First-principles data

Formula; Space group; Case; Method; Remark; Result; experiment
wurtzite MgO; #186; -0.8% uniaxial strain along [11-20]; PBEsol; -; volume 12 Å³ per atom; unstrained MgO (Fm-3m): volume 9.35 Å³/atom (300 K, diffraction)
gadolinium gallium oxide GdGaO3; #161; -; SevenNet-l3i5 (machine-learned potential); -; lowest optical phonon at the zone centre (negative if imaginary) 110.3 cm⁻¹; -
Ag-Co-Sn compound AgCoSn; #139; -; PBEsol; -; net magnetic moment 0.2 μB per atom; -
Ti; P6/mmm; +1.6% biaxial strain in the (11-20) plane, other dimensions held; MACE-MPA-0 (machine-learned potential); -; "energy relative to the unstrained cell 8.328 meV/atom; mean in-plane stress, positive in tension 4.768 GPa"; -
CrSBr; -; sheet, -2.4% uniaxial strain in its plane, at right angles to a shortest lattice vector; r2SCAN; -; electron affinity 5.4 eV; -
Eu-Pt-Sn compound Eu2Pt2Sn; #127; -; PBE+U; -; "lattice constant a 7.478 Å; lattice constant c 4.447 Å"; -
Ta2PSbS2; #8; -; AM05; -; lowest optical phonon at the zone centre (negative if imaginary) 63.30 cm⁻¹; -
Mn-Co-Ni compound MnCoNi2; #47; -; PBE; -; formation energy 0.0 eV per atom; -
ordered Cd0.5Hg0.5S; #115; +2% uniaxial strain along [110], other dimensions held; PBE0@PBE; -; theoretical band gap 1.8 eV; -
cubic ReO3; Pm-3m; -; PET-OMAD-S (machine-learned potential); -; volume 13 Å³ per atom; volume 13.02 Å³/atom (diffraction)
Ti-W-Ru compound TiWRu2; #123; -; PET-MAD-S 1.6 (machine-learned potential); -; "shear modulus (Hill average) 91.14 GPa; Young's modulus (Hill average) 239.4 GPa; elastic constant C11 375.8 GPa; elastic constant C12 98.79 GPa; elastic constant C13 160.4 GPa; elastic constant C33 335.6 GPa"; -
MoSSe; #164; -; r2SCAN+rVV10; -; theoretical band gap 0.8 eV; MoSSe (P3m1): optical gap 1.78 eV (film, 1 layer, 0 K, photoluminescence of the neutral exciton)
strontium titanium ruthenium oxide Sr2TiRuO6; #87; -3% biaxial strain in the (110) plane; SevenNet-0 (machine-learned potential); -; "energy relative to the unstrained cell 21.32 meV/atom; mean in-plane stress, positive in tension -9.720 GPa"; -
barium aluminum germanide BaAlGe; #187; -; r2SCAN; -; "density of states within about 0.2 eV of the Fermi level 0.479 states/eV per atom; mean Fermi velocity 4.865 10⁵ m/s"; -
HfSiN2O; #4; -; GW (G₀W₀@PBE); -; theoretical smallest direct gap 4.962 eV; -
Se; #152; -; PBE; -; mean electron effective mass 0.09 electron masses; -
ZnGeSi2N4; #82; -; optB88-vdW; -; density of states within about 0.2 eV of the Fermi level 0.064 states/eV per atom; -
Ba2GeVS6; P-3m1; -; r2SCAN; doubtful: it includes the strain energy of another functional's geometry; formation energy -1.3 eV per atom; -
Fe-Pt-Ni compound Fe9Pt2Ni; #123; -; PBEsol; doubtful: it includes the strain energy of another functional's geometry; formation energy 0.0 eV per atom; -
ordered Mg0.5Zn0.5O; #156; +3% biaxial strain in the (0001) plane, other dimensions held; PBEsol; -; "mean distance to the nearest neighbour 2.014 Å; shortest distance from Mg to its first shell of neighbours 2.011 Å; longest distance from Mg to its first shell of neighbours 2.027 Å"; -
Sn2GeSiO8; #65; -3% uniaxial strain along [010]; LDA; -; theoretical band gap 1.3 eV; -
ordered In0.2Ga0.8N; #44; -; SevenNet-l3i5 (machine-learned potential); -; formation energy -0.4 eV per atom; -
PbBi; P4/mmm; -2% biaxial strain in the (110) plane; PBEsol; -; "density of states within about 0.2 eV of the Fermi level 0.512 states/eV per atom; mean Fermi velocity 11.12 10⁵ m/s; mean in-plane stress, positive in tension -0.458 GPa"; -
tin lead silicide SnPbSi6; #111; -; B3PW91; -; theoretical band gap 0.8 eV; -